Calculated properties

orthorhombic perovskite LaGaO3, (001) biaxial strain, ε = +1.5% | r²SCAN+D4 | computed smallest direct gap: 4.468 eV; vs experiment: unstrained LaGaO3 (orthorhombic perovskite, Pnma): band gap = 4.4 eV
Bi2Se3 [P21/m], -4.5% biaxial strain in the (100) plane, other dimensions held | r²SCANh+SOC | computed smallest direct gap: 0.912 eV | energy relative to the unstrained cell: 31.95 meV/atom | mean in-plane stress, positive in tension: -3.913 GPa; vs experiment: unstrained Bi2Se3 (tetradymite type, R-3m): band gap = 0.28 eV
tetragonal CuGaCl4 [I-4], (001) biaxial strain, ε = +1% | HSE | computed smallest direct gap: 3.917 eV
monoclinic BiSbAlS4Br [Cm], (001) in-plane biaxial strain of -2.4%, no out-of-plane cell relaxation | rVV10 | computed smallest direct gap: 1.566 eV
trigonal Sn3Pt2S8Se2 [P3m1], -1% strain applied along the [11-20] axis | r²SCAN+D3(BJ) | computed smallest direct gap: 1.663 eV
Cu2GaAlS4 [I-4] | ωB97X | computed smallest direct gap: 7.366 eV
InAl4Sb5 [I-4] | GGA-PBEsol | computed smallest direct gap: 1.104 eV
tetragonal Ba2GeO4 [I4/mmm] | rSCAN | computed smallest direct gap: 3.502 eV
rhombohedral Sn3SeS5 [R3], -1.5% strain applied along the [11-20] axis | HSE06+D3(BJ) | computed smallest direct gap: 2.136 eV | energy relative to the unstrained cell: 2.028 meV/atom | uniaxial stress, positive in tension: -1.955 GPa
tetragonal Li5PS [P4/mmm] | DD-r²SCANH | computed smallest direct gap: 3.418 eV
rhombohedral As2S2Te [R3m] | LC-ωPBE | computed smallest direct gap: 5.311 eV
YTaN2O [Pmc21] | DD-RSH-CAM | computed smallest direct gap: 3.277 eV; vs experiment: YTaN2O (alloy, Pnma): band gap = 2.1 eV (diffuse reflectance)
trigonal TlGeGaF6 [P3], keeping the TlSnGaF6 lattice | DSH | computed smallest direct gap: 7.773 eV
MgSc2SnN4 [I-42m] | LDA | computed smallest direct gap: 2.645 eV
tetragonal Mg2ZnO3 [I4/mmm], -2.4% strain applied along the [110] axis | PBE0 | computed smallest direct gap: 5.933 eV
hexagonal RbICl2 [P63/mmc], keeping the KICl2 lattice | DD-RSH-CAM | computed smallest direct gap: 5.458 eV